Task: estimate the PET-OMat-S (machine-learned potential) result for AuCuSn2 in Imm2.
Answer: enthalpy of formation -0.12 eV/atom

Task: estimate the r²SCAN+SOC result for GaScBN3 in P3m1 (remark: doubtful: it includes the strain energy of another functional's geometry).
Answer: enthalpy of formation -0.74 eV/atom

Q: What does GGA-PBEsol give for monoclinic SnNa2CAsO7 in No. 11?
A: The enthalpy of formation is -1.57 eV/atom.

Task: estimate the PBE+U result for Sr2NiP2O8 in C2/m.
Answer: enthalpy of formation -2.92 eV/atom

Task: estimate the BLYP result for cubic SbNa3.
Answer: enthalpy of formation -0.51 eV/atom
Measurements on SbNa3 (Na3Bi type, P63/mmc) find a formation enthalpy of -47.2 kcal/mol (298 K).

Q: What does BLYP give for orthorhombic Sn2NiCu5 in No. 25?
A: The enthalpy of formation is 0.11 eV/atom.

Q: What does WC give for monoclinic Ti2SnO6 in No. 5?
A: The enthalpy of formation is -2.51 eV/atom.

Task: estimate the WC result for orthorhombic VMoN2 in No. 25 (remark: doubtful: it includes the strain energy of another functional's geometry).
Answer: enthalpy of formation -0.97 eV/atom

Task: estimate the GGA-PBEsol result for tetragonal ordered Zr0.5Hf0.5S2 in No. 123.
Answer: enthalpy of formation -1.33 eV/atom

Task: estimate the PET-MAD-S 1.6 (machine-learned potential) result for rhombohedral SnCaNCl in No. 160.
Answer: enthalpy of formation -1.17 eV/atom

Q: What does DFT-LDA give for Ge3Si3N8 in Cc (remark: doubtful: it includes the strain energy of another functional's geometry)?
A: The enthalpy of formation is -0.86 eV/atom.

Task: estimate the DFT-LDA result for trigonal Sn6C5Ge in No. 157.
Answer: enthalpy of formation 0.80 eV/atom

Task: estimate the PET-OMat-S (machine-learned potential) result for CaMnPb in P4/nmm (remark: not the ground state).
Answer: enthalpy of formation -0.11 eV/atom

Task: estimate the SevenNet-l3i5 (machine-learned potential) result for orthorhombic CSi3O8 in No. 42.
Answer: enthalpy of formation -2.24 eV/atom

Task: estimate the PBE+D3(BJ) result for tetragonal magnesium metatitanate (MgTiO3) in No. 99.
Answer: enthalpy of formation -2.79 eV/atom
In the lab, MgTiO3 (R-3) shows a formation enthalpy of -3.26 eV/atom (298 K, Kubaschewski's thermochemical tables).

Task: estimate the GGA-PBE result for GaAl4 in I4/mmm.
Answer: enthalpy of formation 0.01 eV/atom

Q: What does PET-MAD-S 1.6 (machine-learned potential) give for rhombohedral ordered HfGe0.75Sn0.25 in No. 160 (remark: doubtful: it relaxed to a cell whose proportions differ from the given one's by over 8%)?
A: The enthalpy of formation is -0.46 eV/atom.

Q: What does MS2 give for wurtzite indium(III) nitride?
A: The enthalpy of formation is 0.05 eV/atom.
Measurements on InN (P63mc) find a formation enthalpy of -4.8 kcal/mol (298 K).

Q: What does PW91 give for trigonal ZrSiC2 in No. 156?
A: The enthalpy of formation is -0.10 eV/atom.

Q: What does DFT-LDA give for orthorhombic Na4SbTaAs4 in No. 23 (remark: doubtful: it includes the strain energy of another functional's geometry)?
A: The enthalpy of formation is -0.27 eV/atom.

Task: estimate the r²SCAN result for trigonal diiron nitride (Fe2N) in No. 162 (remark: doubtful: it includes the strain energy of another functional's geometry).
Answer: enthalpy of formation 0.09 eV/atom
Measurements on Fe2N (Pbcn) find a formation enthalpy of -34.01 kJ/mol, or -0.1175 eV/atom (powder, 298 K, oxide-melt solution calorimetry).

Task: estimate the revPBE result for Pb2ZrSnO6 in Pmm2.
Answer: enthalpy of formation -1.77 eV/atom

Task: estimate the GGA-PBE result for trigonal Au2Ge2Te5 in No. 164.
Answer: enthalpy of formation -0.05 eV/atom

Q: What does RPBE give for hexagonal ordered AlIn0.5Ga0.5O3 in No. 187 (remark: doubtful: it includes the strain energy of another functional's geometry)?
A: The enthalpy of formation is -1.80 eV/atom.